DFT results

crystal; symmetry; experimental value; theory; remark; result
FLuS; R3̄m; -; r2SCAN; -; "dω_max/dP 3.4 cm-1/GPa; γ_i of the highest-frequency mode 0.64; lowest Grüneisen parameter among modes from 50 cm-1 upward 0.64; K_0 90 GPa"
double perovskite NbO₆Sr₂Y; -; -; r2SCAN; -; "dω_max/dP 5.6 cm-1/GPa; γ_i of the highest-frequency mode 1.06; lowest Grüneisen parameter among modes from 50 cm-1 upward 0.36; K_0 148 GPa"
O₂Si; I4̄2d; O2Si (amorphous): bulk modulus = 38 GPa (293 K); r2SCAN; -; "dω_max/dP -14.4 cm-1/GPa; γ_i of the highest-frequency mode -0.29; lowest Grüneisen parameter among modes from 50 cm-1 upward -0.29; K_0 23 GPa"
Ba2MgReO6; Fm-3m; -; r2SCAN; In frozen waves, with the same functional and other k-points, the mode nearest to the one at 19i cm⁻¹ lies at 121, so that frequency is doubtful; "dω_max/dP 5.7 cm-1/GPa; γ_i of the highest-frequency mode 0.98; lowest Grüneisen parameter among modes from 50 cm-1 upward 0.67; K_0 136 GPa"
barium niobium oxide (BaNb₄O₆); P4/mmm; -; r2SCAN; -; "dω_max/dP 2.5 cm-1/GPa; γ_i of the highest-frequency mode 0.88; lowest Grüneisen parameter among modes from 50 cm-1 upward -0.59; K_0 199 GPa"
AlB2-type B₂Mo; -; bulk modulus = 317 GPa (powder, synchrotron XRD in a diamond anvil cell to 32.1 GPa); r2SCAN; -; "dω_max/dP 3.5 cm-1/GPa; γ_i of the highest-frequency mode 1.27; lowest Grüneisen parameter among modes from 50 cm-1 upward 1.18; K_0 310 GPa"
gadolinium molybdenum oxide (Gd₂Mo₃O₁₂); C2/c; -; r2SCAN; -; "dω_max/dP 1.1 cm-1/GPa; γ_i of the highest-frequency mode 0.09; K_0 74 GPa"
silver zinc aluminum telluride (AgZn₂AlTe₄); I4̄2m; -; r²SCAN+rVV10; -; "dω_max/dP 8.1 cm-1/GPa; γ_i of the highest-frequency mode 1.32; lowest Grüneisen parameter among modes from 50 cm-1 upward -0.6; K_0 51 GPa"
manganese cobalt germanide (MnCoGe); P3m1; -; r2SCAN; -; "dω_max/dP 3.4 cm-1/GPa; γ_i of the highest-frequency mode 1.47; lowest Grüneisen parameter among modes from 50 cm-1 upward -0.9; K_0 125 GPa"
copper nitride (Cu₃N); Pm3̄m; bulk modulus = 114 GPa (powder, synchrotron X-ray diffraction in a diamond anvil cell); r2SCAN; -; "dω_max/dP 9.2 cm-1/GPa; γ_i of the highest-frequency mode 1.78; lowest Grüneisen parameter among modes from 50 cm-1 upward 0.0; K_0 129 GPa"
Sr3AlAs3; Cmce; -; r²SCAN+rVV10; -; "dω_max/dP 6.2 cm-1/GPa; γ_i of the highest-frequency mode 0.84; lowest Grüneisen parameter among modes from 50 cm-1 upward -0.7; K_0 48 GPa"
wurtzite BP; -; BP (zincblende, F-43m): bulk modulus = 170 GPa; r2SCAN; -; "dω_max/dP 4.8 cm-1/GPa; γ_i of the highest-frequency mode 0.99; lowest Grüneisen parameter among modes from 50 cm-1 upward -0.19; K_0 170 GPa"
In2Ti2O7; C2/m; -; r2SCAN; -; "dω_max/dP 6.2 cm-1/GPa; γ_i of the highest-frequency mode 0.97; lowest Grüneisen parameter among modes from 50 cm-1 upward -3.4; K_0 138 GPa"
Zr₃Ti₂Ga₃ intermetallic; P6₃/mcm; -; r2SCAN; -; "dω_max/dP 4.5 cm-1/GPa; γ_i of the highest-frequency mode 1.99; lowest Grüneisen parameter among modes from 50 cm-1 upward -0.9; K_0 117 GPa"
ZrFe₄Al₈ intermetallic; I4/mmm; -; r2SCAN; -; "dω_max/dP 5.0 cm-1/GPa; γ_i of the highest-frequency mode 1.54; lowest Grüneisen parameter among modes from 50 cm-1 upward 0.83; K_0 129 GPa"
barium scandium oxide (Ba₃Sc₂O₆); I4/mmm; -; r2SCAN; -; "dω_max/dP 3.2 cm-1/GPa; γ_i of the highest-frequency mode 0.52; lowest Grüneisen parameter among modes from 50 cm-1 upward 0.35; K_0 102 GPa"
V3Se4; C2/m; -; r2SCAN; -; "dω_max/dP 5.4 cm-1/GPa; γ_i of the highest-frequency mode 1.34; lowest Grüneisen parameter among modes from 50 cm-1 upward 0.6; K_0 71 GPa"
wolframite-type O₄ScTa; -; -; r2SCAN; -; "dω_max/dP 4.4 cm-1/GPa; γ_i of the highest-frequency mode 0.99; lowest Grüneisen parameter among modes from 50 cm-1 upward -3.02; K_0 189 GPa"
YMg₂Cu₉ intermetallic; P6₃/mmc; -; r2SCAN; -; "dω_max/dP 6.0 cm-1/GPa; γ_i of the highest-frequency mode 2.24; lowest Grüneisen parameter among modes from 50 cm-1 upward 0.3; K_0 112 GPa"
strontium cobalt germanide (SrCo₂Ge₂); I4/mmm; -; r2SCAN; In frozen waves, with the same functional and other k-points, the mode nearest to the one at 123 cm⁻¹ lies at 134, so that frequency is doubtful; "dω_max/dP 3.3 cm-1/GPa; γ_i of the highest-frequency mode 0.85; lowest Grüneisen parameter among modes from 50 cm-1 upward 0.85; K_0 69 GPa"
B₁₂C₂Mg; Imma; -; r2SCAN; -; "dω_max/dP 6.1 cm-1/GPa; γ_i of the highest-frequency mode 1.15; lowest Grüneisen parameter among modes from 50 cm-1 upward 0.2; K_0 234 GPa"
FeAl₃ intermetallic; P4₂/mnm; -; r2SCAN; -; "dω_max/dP 5.0 cm-1/GPa; γ_i of the highest-frequency mode 1.35; lowest Grüneisen parameter among modes from 50 cm-1 upward -0.8; K_0 119 GPa"
barium ruthenium iridium oxide (BaRuIrO₆); P312; -; r2SCAN; -; "dω_max/dP 4.7 cm-1/GPa; γ_i of the highest-frequency mode 0.61; lowest Grüneisen parameter among modes from 50 cm-1 upward -0.17; K_0 85 GPa"
TaBe₃ intermetallic; R3̄m; -; r2SCAN; -; "dω_max/dP 5.7 cm-1/GPa; γ_i of the highest-frequency mode 1.35; lowest Grüneisen parameter among modes from 50 cm-1 upward 1.01; K_0 170 GPa"